Compound  Symmetry  Method  Volume [A^3/atom]  measured
La2NH3  P-3m1  HSEsol  12.8  -
ScSnZn$_{2}$  P4/mmm, tetragonal  DFT (r2SCAN)  18.2  -
Cu$_{2}$GeSe$_{3}$  P1, triclinic  DFT (PBEsol)  21.1  Cu2GeSe3 (Cc): volume 21.48 Å³/atom (293 K, diffraction)
AcIO  Pnma, orthorhombic  DFT (PBE)  30.8  -
CsFeO$_{6}$Pb$_{2}$  C2/m, monoclinic  r2SCAN+rVV10  19.4  -
CsNi$_{2}$Se$_{2}$  Cmmm, orthorhombic  DFT (r2SCAN)  23.5  -
F$_{8}$HfHg$_{2}$  I$\bar{4}$2m, tetragonal  DFT (r2SCAN)  14.1  -
MnN$_{2}$Sb$_{4}$Th$_{3}$  P4mm, tetragonal  DFT (r2SCAN)  24.7  -
Br$_{4}$CdCs$_{2}$  I4/mmm, tetragonal  DFT (r2SCAN)  39.4  Br4CdCs2 (Pnma): volume 40.60 Å³/atom (diffraction)
AuCdTb$_{2}$  P4/mmm, tetragonal  DFT (r2SCAN)  24.5  -
Ba$_{3}$Lu$_{4}$O$_{9}$  R3, rhombohedral  hybrid DFT (HSE06)  16.2  volume 16.24 Å³/atom (diffraction)
KNi$_{4}$Se$_{4}$  Cmmm, orthorhombic  r2SCAN+rVV10  21.5  -
HgZnCrCl4  I-4  r2SCAN+U  24.9  -
CeCo4B4-type B$_{4}$Rh$_{4}$Y  -  DFT (r2SCAN)  11.6  volume 11.59 Å³/atom (diffraction)
Lu8Te  P-62m  DFT (r2SCAN)  28.4  volume 28.74 Å³/atom (diffraction)
BeOs$_{4}$SiTa$_{2}$  P4/mmm, tetragonal  DFT (r2SCAN)  14.2  -